First-principles data

Crystal, Space group, System, Functional, Remark, Volume per atom [A^3/atom], measured
L12 Fe₃Pt, Pm-3m, -, HSE, "doubtful: the run may have ended in a false, metastable or unconverged electronic or spin state", 13.5, volume = 12.97 Å³/atom (diffraction)
Zr₃Cu₂, I4/mmm, -, PET-OMat-S (machine-learned potential), -, 18.6, -
Ga₂Al₂N₃As, Pm, -, PET-MAD-S 1.6 (machine-learned potential), -, 13.2, -
RbH2I, Pmmn, -, BEEF-vdW, doubtful: it relaxed to a cell whose proportions differ from the given one's by over 8%, 33.6, -
Zr2Pt2GeSn, R3m, -, r²SCAN, -, 20.6, -
ZrSn₂, Fddd, -, GGA-PBEsol, -, 22.1, -
GaAlNP, Pmc2₁, -, PET-MAD-S 1.6 (machine-learned potential), -, 15.1, -
CdLaAuGa, F-43m, -, r²SCAN, -, 22.8, -
KZn4P3, R-3m, -, PET-OMat-S+D3(BJ) (machine-learned potential), -, 19.4, "volume = 20.19 Å³/atom (200 K, diffraction)"
TaAg₂Cu₃, P4mm, -, GGA-PBEsol, -, 14.2, -
zirconium diselenide, R-3m, -0.75% biaxial strain in the (0001) plane, BEEF-vdW, -, 28.2, -
AgCuAl₂Te₄, I-4, +1% biaxial strain in the (100) plane, r2SCAN+rVV10+SOC, -, 28.8, -
Zn₅Ag, P4/mmm, -, HISS, -, 15.2, -
Ag₂HgSnTe₄, I-42m, -, vdW-DF2, -, 38.7, -
vacancy-ordered double perovskite Rb₂SeBr₆, -, -, PET-MAD-S 1.6 (machine-learned potential), -, 33.5, -
SnCl₃, C2/m, at 2 GPa, PET-OMAD-S+D3(BJ) (machine-learned potential), "doubtful: the cells may differ in a second way, such as a distortion that only some of them made, so their differences needn't come from the stated change", 26.0, -
Zr₂CoSi₂, C2/m, -0.8% uniaxial strain along [010], r2SCAN+rVV10, -, 15.7, -
K2CuBr, Cmcm, -, GGA-PBEsol, -, 34.2, -
cadmium selenide, P6₂22, -, HSE, -, 25.7, CdSe (P63mc): volume = 28.05 Å³/atom (diffraction)
V3Mo, Fm-3m, -, LDA, -, 13.1, -
Au₃Zn₂Al, Cmmm, -, r²SCAN, -, 15.7, -
γ-copper(I) bromide, -, -, MACE-MPA-0+D3(BJ) (machine-learned potential), -, 22.4, volume = 23.03 Å³/atom (diffraction)
zinc metavanadate, Amm2, +1% biaxial strain in the (001) plane, WC, -, 14.9, unstrained ZnV2O6 (C2): volume = 11.07 Å³/atom (diffraction)
GaB₄As₂P₂Sb, P1, -, PET-OMAD-S (machine-learned potential), -, 14.9, -